Al2GaIn3Se6, 2D form, +1.5% uniaxial strain along a shortest lattice vector by PBE -> mean distance to the closest neighbouring atom 2.575 angstrom, thickness between the outermost atoms 5.124 angstrom, d_min(Se–first shell) 2.498 angstrom, longest Se bond length in the first coordination shell 2.666 angstrom, lateral strain ε_lat (in-plane) -0.361 %
HfO2 in P42/nmc, at 8 GPa by PBEsol (remark: doubtful) -> mean distance to the closest neighbouring atom 2.074 angstrom
Cd2Cl3I3Rb2 in P-4m2, No. 115, on the lattice of Cs2Cd2Cl3I3 by PBE -> mean distance to the closest neighbouring atom 3.025 angstrom, average of the 12 shortest interatomic distances from the Rb site 4.047 angstrom
Al4As2NP in P-42m, No. 111, on the lattice of Ga4NPAs2 by PBEsol -> mean distance to the closest neighbouring atom 2.164 angstrom, average distance from the Al site to the atoms in its nearest-neighbour shell 2.015 angstrom
Ga4Se3Te in P3m1, No. 156, +0.75% shear strain between [1-100] and [0001] by PBE+D3(BJ) -> mean distance to the closest neighbouring atom 2.492 angstrom, d_min(Te–first shell) 2.620 angstrom, longest Te bond length in the first coordination shell 2.622 angstrom
ScTe10V, 2D form, -1.6% biaxial strain in its plane by PBE -> mean distance to the closest neighbouring atom 2.844 angstrom, thickness between the outermost atoms 5.345 angstrom, d_min(V–first shell) 2.816 angstrom, longest V bond length in the first coordination shell 2.852 angstrom
cerium monosilicide in Pnma, No. 62, -3% uniaxial strain along [010], other dimensions held by PBE -> mean distance to the closest neighbouring atom 2.717 angstrom, d_min(Ce–first shell) 2.999 angstrom, longest Ce bond length in the first coordination shell 3.214 angstrom
indium gallium zinc oxide in R3m, No. 160, -4.5% uniaxial strain along [0001], other dimensions held by PBEsol -> mean distance to the closest neighbouring atom 1.946 angstrom, d_min(O–first shell) 1.890 angstrom, longest O bond length in the first coordination shell 2.172 angstrom
scandium monoarsenide in Fm-3m, No. 225, on the lattice of YAs by PBEsol -> mean distance to the closest neighbouring atom 2.875 angstrom, average of the 6 shortest interatomic distances from the Sc site 2.875 angstrom
ReO3-type tungstia by PBE -> mean distance to the closest neighbouring atom 1.911 angstrom, cell parameter a 3.821 angstrom, average of the 6 shortest interatomic distances from the W site 1.911 angstrom; vs expt.: a = 3.772 Å (powder)
PtSe8Sn3 in C2/m, No. 12, +1% biaxial strain in the (001) plane, other dimensions held by rev-vdW-DF2 -> mean distance to the closest neighbouring atom 2.624 angstrom, d_min(Pt–first shell) 2.541 angstrom, longest Pt bond length in the first coordination shell 2.542 angstrom
GaNi2Sb in Pmn2_1, No. 31, +2.4% uniaxial strain along [001], other dimensions held by PBEsol -> mean distance to the closest neighbouring atom 2.430 angstrom, d_min(Ni–first shell) 2.395 angstrom, longest Ni bond length in the first coordination shell 2.999 angstrom
BiKO6Sn2 in P4/mmm, No. 123 by PBEsol (remark: doubtful) -> mean distance to the closest neighbouring atom 2.176 angstrom, c-axis length 8.090 angstrom, average of the 6 shortest interatomic distances from the Sn site 2.036 angstrom
CuSe in P4/nmm, -2.25% uniaxial strain along [100], other dimensions held by PBE+D3(BJ) -> mean distance to the closest neighbouring atom 2.422 angstrom, d_min(Se–first shell) 2.422 angstrom, longest Se bond length in the first coordination shell 2.423 angstrom
Ag2In in Cm, No. 8, +2.4% biaxial strain in the (001) plane, other dimensions held by r2SCAN -> mean distance to the closest neighbouring atom 2.954 angstrom, d_min(In–first shell) 2.940 angstrom, longest In bond length in the first coordination shell 3.228 angstrom
MoTe4W in P-6m2, No. 187, -2.4% biaxial strain in the (0001) plane, other dimensions held by rev-vdW-DF2 -> mean distance to the closest neighbouring atom 2.719 angstrom, d_min(W–first shell) 2.722 angstrom, longest W bond length in the first coordination shell 2.722 angstrom